DFT results

Task: estimate the PBEsol result for Sn2Si4C3Ge3 (Pmm2).
Answer: lattice constant a 3.624 Å, lattice constant b 11.12 Å and lattice constant c 5.084 Å

Q: What does PBE+D3(BJ) give for Ga2SeTe (P-6m2, no. 187)?
A: The lattice constant a is 3.932 Å and the lattice constant c is 16.39 Å.

Q: What does PBEsol give for Nb4CN2 (I-4m2)?
A: The lattice constant a is 4.379 Å, the lattice constant c is 8.694 Å, the density is 8.201 g/cm³, the mean distance to the nearest neighbour is 2.152 Å and the shortest distance between two atoms is 2.130 Å.

Task: estimate the PBEsol result for Sn2Si5Ge7 (Imm2).
Answer: lattice constant a 4.036 Å, lattice constant b 28.24 Å and lattice constant c 5.702 Å

Q: What does PBEsol give for khatyrkite (Al2Cu)?
A: The lattice constant a is 5.996 Å, the lattice constant c is 4.832 Å, the density is 4.492 g/cm³, the mean distance to the nearest neighbour is 2.511 Å and the shortest distance between two atoms is 2.416 Å.
As measured, it has a = 6.06, c = 4.87 Å (θ) and a density of 4.42 g/cm³ (khatyrkite, calculated from X-ray cell, natural crystal with minor Zn).

Task: estimate the PBE result for Cd5Cu2 (P6_3/mmc, no. 194).
Answer: lattice constant a 8.349 Å and lattice constant c 8.795 Å

Q: What does PBE give for dinickel silicide (Fm-3m, no. 225)?
A: The lattice constant a is 5.319 Å.

Task: estimate the r2SCAN result for hexagonal LaCl3 (P63/m).
Answer: lattice constant a 7.546 Å and lattice constant c 4.380 Å
When it is measured, a = 7.48, c = 4.36 Å (hexagonal).

Q: What does PBEsol give for C2TaV (P4/mmm, no. 123)?
A: The lattice constant a is 3.055 Å, the lattice constant c is 4.298 Å, the density is 10.60 g/cm³, the mean distance to the nearest neighbour is 2.149 Å and the shortest distance between two atoms is 2.149 Å.

Task: estimate the PBE+D3(BJ) result for HfTaTe4 (P2/m, no. 10).
Answer: lattice constant a 6.498 Å, lattice constant b 3.742 Å, lattice constant c 6.555 Å, density 9.064 g/cm³, mean distance to the nearest neighbour 2.810 Å and β of the conventional cell 90.05 °

Task: estimate the PBE result for cristobalite-type aluminium phosphate (I-4, no. 82).
Answer: lattice constant a 5.079 Å, lattice constant c 7.460 Å, density 2.104 g/cm³, mean distance to the nearest neighbour 1.578 Å and mean distance from P to its 4 nearest neighbours 1.542 Å
Experimentally, AlPO4 (berlinite, P3121) has a density of 2.618 g/cm³ (calculated from X-ray cell).

Q: What does r2SCAN give for Al5Ta3 (P4/mmm, no. 123)?
A: The lattice constant a is 3.956 Å and the lattice constant c is 8.246 Å.

Q: What does PBE give for I2Li4PbSe2 (P4/mmm, no. 123)?
A: The lattice constant a is 4.721 Å and the lattice constant c is 11.49 Å.

Task: estimate the PBE+D3(BJ) result for the As_Se defect (next to 1 Hf and 2 Ti) in HfS2Se2Ti (Pm, no. 6) (1 in every 8 substituted).
Answer: lattice constant a 5.748 Å, lattice constant b 3.546 Å, lattice constant c 6.149 Å, mean distance from the doped site to its 3 nearest neighbours 2.594 Å and change in volume per atom -1.726 %

Q: What does PBEsol give for Na6TlBi (R-3m)?
A: The lattice constant a is 5.392 Å and the lattice constant c is 26.96 Å.

Q: What does PBEsol give for HfTa3 (Cmmm)?
A: The lattice constant a is 3.297 Å, the lattice constant b is 4.733 Å, the lattice constant c is 9.462 Å, the density is 16.23 g/cm³, the mean distance to the nearest neighbour is 2.819 Å and the shortest distance between two atoms is 2.797 Å.

Q: What does PBE give for the Si_Al defect in AgAlSSe (Cc, no. 9) (doped with 12.5% silicon)?
A: The lattice constant a is 8.309 Å, the lattice constant b is 8.363 Å, the lattice constant c is 6.754 Å, the mean distance from the doped site to its 4 nearest neighbours is 2.372 Å and the change in volume per atom is 0.578 %.

Task: estimate the PBEsol result for the B_C defect in ditungsten carbide (Pbcn, no. 60) (1 in every 8 substituted).
Answer: lattice constant a 4.710 Å, lattice constant b 6.053 Å, lattice constant c 5.205 Å, mean distance from the doped site to its 6 nearest neighbours 2.134 Å and change in volume per atom 0.565 %

Task: estimate the PBE result for rutile (titanium dioxide).
Answer: lattice constant a 4.646 Å, lattice constant c 2.965 Å, density 4.144 g/cm³, mean distance to the nearest neighbour 1.959 Å and shortest distance between two atoms 1.959 Å
As measured, it has a = 4.584, c = 2.953 Å (rutile) and a density of 4.3 g/cm³ (rutile, specific gravity).

Task: estimate the PBEsol result for rock-salt thallium(I) bromide.
Answer: lattice constant a 6.554 Å, density 6.708 g/cm³, mean distance to the nearest neighbour 3.277 Å and mean distance from Br to its 6 nearest neighbours 3.277 Å
Experiment gives TlBr (Fm-3m) a = 6.56 Å (film). Experiment gives TlBr (Pm-3m) a density of 7.5 g/cm³ (298 K).

Q: What does PBE+D3(BJ) give for Sb substituting for P in Pd3P2S8 (P-3m1) (1 in 4)?
A: The lattice constant a is 6.821 Å, the lattice constant c is 7.391 Å, the mean distance from the doped site to its 4 nearest neighbours is 2.407 Å and the change in volume per atom is 2.783 %.

Q: What does r2SCAN+D3(BJ) give for N substituting for S (site 2 of 3) in TiS3 (P21/m) (1 in 24)?
A: The lattice constant a is 4.997 Å, the lattice constant b is 3.372 Å, the lattice constant c is 8.784 Å, the mean distance from the doped site to its 4 nearest neighbours is 2.332 Å and the change in volume per atom is -0.354 %.

Q: What does PBEsol give for lithium metaborate (P2_1/c, no. 14)?
A: The lattice constant a is 5.847 Å, the lattice constant b is 4.368 Å and the lattice constant c is 6.405 Å.
Measurements on LiBO2 (P21/c) find a = 5.853, b = 4.346 Å (monoclinic, infinite BO2 chains, single crystal, P2_1/c setting, single-crystal XRD, on the paper's own axes).

Q: What does PBE+D3(BJ) give for HfPtS4 (P2/m)?
A: The lattice constant a is 5.634 Å, the lattice constant b is 3.590 Å, the lattice constant c is 5.862 Å, the density is 7.035 g/cm³, the mean distance to the nearest neighbour is 2.441 Å and the β of the conventional cell is 92.31 °.

Task: estimate the r2SCAN result for orthorhombic barium bromide (Pnma, no. 62).
Answer: lattice constant a 8.318 Å, lattice constant b 4.987 Å, lattice constant c 9.980 Å, density 4.767 g/cm³, mean distance to the nearest neighbour 3.290 Å and shortest distance between two atoms 3.237 Å
In experiments on it, a = 8.276, b = 4.956, c = 9.919 Å (quoted from Brackett et al., on the paper's own axes) and the density is 4.78 g/cm³ (orthorhombic).

Task: estimate the PBEsol result for clinoenstatite-type magnesium metagermanate.
Answer: lattice constant a 9.604 Å, lattice constant b 8.935 Å, lattice constant c 5.172 Å, density 4.415 g/cm³, mean distance to the nearest neighbour 1.805 Å and β of the conventional cell 100.7 °
In experiments on MgGeO3 (C2/c), a = 9.604, b = 8.937, c = 5.16 Å (298 K, X-ray powder diffraction, on the paper's own axes). In experiments on MgGeO3 (ilmenite, R-3), the density is 4.97 g/cm³.

Task: estimate the PBEsol result for Ga substituting for Si in Si4GeC3 (P-43m) (1 in 16).
Answer: lattice constant a 4.665 Å, mean distance from the doped site to its 4 nearest neighbours 2.143 Å and change in volume per atom 0.624 %

Q: What does r2SCAN give for Au2In3Sn (R3m, no. 160)?
A: The lattice constant a is 4.669 Å and the lattice constant c is 23.00 Å.

Q: What does r2SCAN+D3(BJ) give for the N_S defect (next to 3 Hf) in HfS2Se2Sn (P3m1, no. 156) (1 in every 8 substituted)?
A: The lattice constant a is 3.671 Å, the lattice constant c is 12.32 Å, the mean distance from the doped site to its 3 nearest neighbours is 2.060 Å and the change in volume per atom is -1.881 %.

Q: What does PBE give for the Te_Br defect in BrClLiNa (R3m, no. 160) ((0001)-oriented, in-plane biaxial strain of -1.5%, 1 of 7 sites doped)?
A: The lattice constant a is 3.893 Å, the lattice constant c is 20.18 Å, the mean distance from the doped site to its 6 nearest neighbours is 2.978 Å and the change in volume per atom is 2.156 %.

Task: estimate the PBEsol result for Mo2NbTa (I4/mmm, no. 139) (biaxially strained by -3% in the (001) plane).
Answer: lattice constant a 4.379 Å and lattice constant c 6.556 Å

Q: What does LDA give for Ag2PdSn (Pmmn, no. 59)?
A: The lattice constant a is 4.633 Å, the lattice constant b is 5.582 Å, the lattice constant c is 5.154 Å, the density is 10.98 g/cm³, the mean distance to the nearest neighbour is 2.768 Å and the shortest distance between two atoms is 2.763 Å.